AlNbO4 (P21) by PBE => average of the 7 shortest interatomic distances from the Al site 2.190 Å
zinc blende GaN (F$\bar{4}$3m), under biaxial strain of +1.6% in the (001) plane by Stillinger-Weber (force field) => average volume per atom 11.7 Å3/atom; vs measured: unstrained GaN (P63mc): volume = 11.52 Å³/atom (diffraction)
Mg2MnGa3 (Cmcm) by PBE => average volume per atom 16.9 Å3/atom
rutile GeO2 (P42/mnm), at 12 GPa by LDA => lowest zone-center optical phonon frequency (negative if imaginary) 124.9 cm⁻¹, average ε$_{∞}$ 4.090, n$_{avg}$ (long-wavelength limit, mean over directions) 2.022, birefringence (n$_{e}$ − n$_{o}$) 0.081; vs measured: GeO2 (P42/mnm) at ambient pressure: electronic permittivity = 4.4 (along c); GeO2 (hexagonal, P3121) at ambient pressure: size of the birefringence = 0.04; GeO2 (tetragonal, rutile, P42/mnm) at ambient pressure: refractive index = 2.05
L10 NiFe (P4/mmm), under biaxial strain of -1% in the (001) plane by PBEsol => net magnetic moment μ 1.55 μB per atom; vs measured: unstrained Fe0.5Ni0.5 (alloy, Fm-3m): saturation moment per atom = 1.69 μB (experimental value quoted from Swartzendruber et al.)
kappa-Fe$_{3}$AlC by PET-OMat-S (machine-learned potential) => average volume per atom 10.4 Å3/atom
hafnium zirconium cobalt phosphide (HfZrCoP) (P2$_{1}$/m), uniaxial strain ε = -0.75% along [100] by PET-OMat-S (machine-learned potential) => average volume per atom 16.4 Å3/atom
Fe-Co compound Fe$_{3}$Co$_{2}$ (I4/mmm), (001)-plane biaxial strain: +2.25%, cell clamped out of plane by revPBE => D(E) averaged from about 0.2 eV below to about 0.2 eV above E$_{F}$ 0.616 states/eV per atom, spin polarization ratio near the Fermi energy -52.96 %, maximum spin magnetic moment on a single atom 2.824 μ_B